Calculated properties

CdZnO2 in P-4m2 / DFT-PBEsol (remark: doubtful) / lattice thermal conductivity κL along c at 300 K 12.65 W/m·K
tetragonal LuScO2S in P4mm / DFT-PBEsol (remark: doubtful: two programs disagree under PBEsol) / lattice thermal conductivity κL along c at 300 K 6.889 W/m·K
NaBeAs in P4/nmm / DFT-r2SCAN (remark: doubtful: two programs disagree under PBEsol) / lattice thermal conductivity κL along c at 300 K 3.571 W/m·K
trigonal Sc3InAl2N6 in P3m1 / DFT-r2SCAN (remark: doubtful) / lattice thermal conductivity κL along c at 300 K 6.549 W/m·K
rhombohedral ordered In0.75Al0.25As0.75P0.25 in R3m / DFT-r2SCAN (remark: doubtful) / lattice thermal conductivity κL along c at 300 K 12.88 W/m·K
rhombohedral Be2Zn3S3Se2 in R3m / DFT-r2SCAN (remark: doubtful) / lattice thermal conductivity κL along c at 300 K 11.32 W/m·K
rhombohedral BeZnSeTe in R3m / DFT-r2SCAN (remark: doubtful) / lattice thermal conductivity κL along c at 300 K 18.07 W/m·K
tetragonal CsLiZnSe2 in I-4m2 / DFT-r2SCAN (remark: doubtful) / lattice thermal conductivity κL along c at 300 K 1.280 W/m·K
trigonal CaZn2P2 in P-3m1, under biaxial strain of -1.5% in the (0001) plane / DFT-PBEsol (remark: doubtful) / lattice thermal conductivity κL along c at 300 K 5.211 W/m·K; vs lab value: unstrained CaZn2P2 (P-3m1): thermal conductivity 3.3 W/(m K) (295 K, experimental lattice thermal conductivity)
rhombohedral GaSCl in R3m / rev-vdW-DF2 (remark: doubtful: two programs disagree under rev-vdW-DF2) / lattice thermal conductivity κL along c at 300 K 1.686 W/m·K
SnSi5 in I-4m2 / DFT-PBEsol (remark: doubtful: two programs disagree under PBEsol) / lattice thermal conductivity κL along c at 300 K 24.97 W/m·K
trigonal In2Al4P5As in P3m1 / DFT-PBEsol (remark: doubtful) / lattice thermal conductivity κL along c at 300 K 10.66 W/m·K
rhombohedral ordered Cd0.2Hg0.2Zn0.6Te in R3m / DFT-PBEsol (remark: doubtful: the k-mesh, or the interpolation on it, may be too coarse) / lattice thermal conductivity κL along c at 300 K 1.598 W/m·K
tetragonal MgZn2Te3 in P-4m2 / DFT-r2SCAN (remark: doubtful: two programs disagree under PBEsol) / lattice thermal conductivity κL along c at 300 K 8.476 W/m·K
2H-SnS2 in P-3m1 / r²SCAN+D3(BJ) (remark: doubtful: two programs disagree under rev-vdW-DF2) / lattice thermal conductivity κL along c at 300 K 2.207 W/m·K; vs lab value: SnS2 (P-3m1): thermal conductivity 3.45 W/(m K) (nanostructure, 16 nm, in the basal plane, 295 K, microfabricated thermoelectric measurement platform)
rhombohedral Cd7S6Se in R3m / DFT-r2SCAN (remark: doubtful) / lattice thermal conductivity κL along c at 300 K 7.376 W/m·K
CdI2-type SiS2 / r²SCAN+D3(BJ) (remark: doubtful: two programs disagree under rev-vdW-DF2) / lattice thermal conductivity κL along c at 300 K 2.720 W/m·K
trigonal ordered In0.5Ga0.5P0.5Sb0.5 in P3m1 / DFT-r2SCAN (remark: doubtful) / lattice thermal conductivity κL along c at 300 K 7.956 W/m·K
BeCdHg2Te4 in P-42m / DFT-r2SCAN (remark: doubtful) / lattice thermal conductivity κL along c at 300 K 1.138 W/m·K
rhombohedral Ge9Sn5 in R3m / DFT-PBEsol (remark: doubtful; metallic, and in good metals electrons carry most of the heat; the lattice part leaves out scattering by electrons, so may be too high) / lattice thermal conductivity κL along c at 300 K 12.68 W/m·K
epsilon-InSe in P-6m2, under biaxial strain of -1.2% in the (0001) plane / r²SCAN+D3(BJ) (remark: doubtful: two programs disagree under rev-vdW-DF2) / lattice thermal conductivity κL along c at 300 K 1.355 W/m·K; vs lab value: unstrained InSe (γ, R3m): thermal conductivity 0.76 W/(m K) (along c)
tetragonal ordered Cd0.5Hg0.5Te in P-4m2, superlattice with 3/3 periodicity / DFT-PBEsol (remark: doubtful) / lattice thermal conductivity κL along c at 300 K 1.362 W/m·K
2H-MoTe2 in P6_3/mmc / rVV10 (remark: doubtful) / lattice thermal conductivity κL along c at 300 K 2.312 W/m·K; vs lab value: thermal conductivity 2.5 W/(m K) (single crystal, along c, 300 K, TDTR)
trigonal InAl5As6 in P3m1 / DFT-PBEsol (remark: doubtful) / lattice thermal conductivity κL along c at 300 K 11.32 W/m·K